DFT results

Task: estimate the r2SCAN+SOC result for vanadium incorporated on the Ge sublattice in Ti5Ge3 [#193] (sublattice concentration 1/12).
Answer: DOS within ~0.4 eV of E_F 0.744 states/eV per atom

Q: What does vdW-DF3-opt1 give for NaBeP [#129]?
A: The average volume per atom is 16 Å³/atom.

Q: What does DFT-PBEsol give for the (100) surface of LaBiO2Te [I4mm] (4.0 Å film)?
A: The ionization potential is 4.5 eV.

Q: What does DFT-HSE06 give for Mg2AgAuIn2Te6 [#1]?
A: The ΔE_f is -0.6 eV/atom.

Task: estimate the DFT-r2SCAN result for a neutral Mg vacancy (site 1 of 2) in Mg3Pd12Al [P4/mmm] (32-atom cell, from the pure elements).
Answer: formation energy 3.1 eV

Task: estimate the DFT-PBEsol result for As substituting for O (next to 1 Fe) in Sr4FeSbO8 [Cmmm] (1 in 16) (remark: not the ground state).
Answer: net spin magnetisation per cell 9 μ_B and largest local spin magnetic moment μ_spin 3.744 μ_B

Q: What does HSEsol+SOC give for the (001) surface of Mg8Bi [I4/mmm] (8.9 Å film) (remark: doubtful: it includes the strain energy of another functional's geometry)?
A: The surface formation energy is 0.7 J/m2.

Q: What does HSE12s give for Hf6GeAs2 (10-10) [#189] (film thickness 18.7 Å)?
A: The theoretical VBM–CBM gap is 0.0 eV.

Q: What does DFT-HSE06 give for ScZrRuIr (110) [#216] (film thickness 4.5 Å) (remark: doubtful: it includes the strain energy of another functional's geometry)?
A: The surface formation energy is 2.1 J/m2.

Q: What does optB88-vdW give for a neutral S self-interstitial in HfSnS4 [#12] (36-atom supercell, elemental reference states) (remark: doubtful: it includes the strain energy of another functional's geometry)?
A: The formation energy is 0.8 eV.

Q: What does DFT-PBEsol give for a neutral Ni vacancy defect in Fe4Co3Ni [#166] (supercell of 32 atoms)?
A: The DOS within ~0.4 eV of E_F is 0.921 states/eV per atom, the spin polarisation of the electronic states near the Fermi level is -65.73 %, the net spin magnetisation per cell is 66.3 μ_B and the largest local spin magnetic moment μ_spin is 2.796 μ_B.

Task: estimate the DFT-PBEsol result for Zn incorporated on the Ni sublattice in D011 nickel trialuminide (sublattice concentration 1/8).
Answer: substitution energy 2.1 eV

Q: What does DFT-HSE06 give for a neutral Li interstitial in B7P4AsSb2 [Cm] (42-atom cell)?
A: The theoretical largest energy gap near the Fermi level is 1.259 eV and the theoretical energy gap between occupied and unoccupied states is 0.000 eV.

Q: What does optB88-vdW give for the (110) surface of VIr8 [I4/mmm] (11.4 Å film) (remark: doubtful: it includes the strain energy of another functional's geometry)?
A: The surface formation energy is 3.1 J/m2.

Task: estimate the DFT-r2SCAN result for K2SrThSe4 [#10].
Answer: theoretical largest energy gap near the Fermi level 2.428 eV and theoretical energy gap between occupied and unoccupied states 2.428 eV

Q: What does DFT-HSE06 give for CaAlSiH (11-20) [#156] (film thickness 8.2 Å)?
A: The distance between the top and bottom atomic planes of the slab is 8.391 Å and the smallest interatomic separation is 1.656 Å.

Task: estimate the r2SCAN+rVV10 result for a neutral As vacancy (site 4 of 4) in In5Ga3P3As5 [Pmm2] (32-atom cell) (remark: doubtful: the moment doesn't fit the electron count, so bands are partly filled on this k-mesh).
Answer: net spin magnetisation per cell 0.852 μ_B and largest local spin magnetic moment μ_spin 0.091 μ_B

Q: What does DFT-r2SCAN give for a neutral La self-interstitial in LaZr2Ga2 [#139] (25-atom supercell, elemental reference states)?
A: The formation energy is 2.9 eV.

Task: estimate the r2SCAN+rVV10 result for P incorporated on the Se sublattice in W2SeTe3 [#164] (sublattice concentration 1/8).
Answer: lattice parameter a 3.479 Å, lattice constant c 27.80 Å, average distance from the dopant site to its 3 nearest neighbors 2.411 Å and relative change in volume per atom -0.260 %

Task: estimate the r2SCAN+SOC result for MoPt2-type WPt2 (010) (film thickness 7.9 Å).
Answer: theoretical VBM–CBM gap 0.0 eV

Q: What does r2SCAN+D4 give for N incorporated on the S sublattice (site 5 of 7) in Cd2Zn5S7 [#160] (sublattice concentration 1/21) (remark: doubtful: the moment doesn't fit the electron count, so bands are partly filled on this k-mesh)?
A: The net spin magnetisation per cell is 0.742 μ_B and the largest local spin magnetic moment μ_spin is 0.135 μ_B.

Experimentally, WMoS4 (alloy, P63/mmc) has a band gap of 1.4 eV (photoluminescence at ambient conditions).
Q: What does HSE06+D3(BJ) give for WMoS4 [#187]?
A: The theoretical largest energy gap near the Fermi level is 1.270 eV and the theoretical energy gap between occupied and unoccupied states is 1.270 eV.

Q: What does r2SCAN+D4 give for a neutral Zn vacancy defect (next to 4 Se) in CdZn4SSe4 [#119] (supercell of 30 atoms)?
A: The theoretical largest energy gap near the Fermi level is 1.704 eV and the theoretical energy gap between occupied and unoccupied states is 0.000 eV.

Q: What does DFT-PBEsol give for Y3Pt (001) [#62] (film thickness 9.7 Å)?
A: The surface formation energy is 1.3 J/m2.

Task: estimate the DFT-r2SCAN result for In incorporated on the Pb sublattice (site 1 of 2) in NaScPb2O6 [#146] (sublattice concentration 1/6).
Answer: substitution energy -0.2 eV

Task: estimate the r2SCAN+rVV10 result for a neutral Sc-on-Ag antisite (site 2 of 3) in Sc6IrAg5 [C2/m] (36-atom cell).
Answer: DOS within ~0.4 eV of E_F 0.831 states/eV per atom

Q: What does DFT-PBEsol give for a neutral Rh-on-Au antisite in SrRhAuGa2 [P4/nmm] (30-atom cell, from the pure elements)?
A: The formation energy is 0.0 eV.

Task: estimate the r2SCAN+SOC result for the (100) surface of Hf4AlP [I422] (16.3 Å film).
Answer: theoretical VBM–CBM gap 0.0 eV

Task: estimate the DFT-r2SCAN result for Mg substituting for Zn in Cu2ZnGeTe4 [I-42m] (1 in 4).
Answer: substitution energy -0.8 eV

Task: estimate the DFT-HSE06 result for a neutral N-on-C antisite defect (site 2 of 2) in Nb5C4N [#166] (supercell of 40 atoms).
Answer: DOS within ~0.4 eV of E_F 0.318 states/eV per atom

Q: What does DFT-HSE06 give for a neutral Au vacancy defect in Mg2AuIn [#123] (32-atom supercell, elemental reference states) (remark: doubtful: it includes the strain energy of another functional's geometry)?
A: The formation energy is 1.0 eV.

Q: What does DFT-HSE06 give for Zn incorporated on the Ga sublattice (next to 6 Ga, 6 Pd and 1 Pt) in PtPd3Ga4 [#146] (sublattice concentration 1/16)?
A: The substitution energy is 0.5 eV.